Calculated properties

Calculations on silver iodide (AgI) in Fm-3m with HSE06@PBE yield a calculated lowest direct band-gap energy E_dir of 3.800 eV. Experimentally, AgI (wurtzite, P63mc) has a band gap of 2.8 eV (300 K).

Calculations on MgZn3O4 in P3m1 with PBE+D3(BJ) yield a calculated lowest direct band-gap energy E_dir of 1.180 eV. Experiment gives MgZn3O4 (alloy, P63mc) a band gap of 3.83 eV (film, optical absorption).

Calculations on KPd2O3 in R-3m with PBE0@PBE yield a calculated lowest direct band-gap energy E_dir of 2.705 eV.

With PBE0@PBE, we obtain for Li2NbBiO6 in R3 (-3% biaxial strain in the (0001) plane) a calculated lowest direct band-gap energy E_dir of 3.753 eV.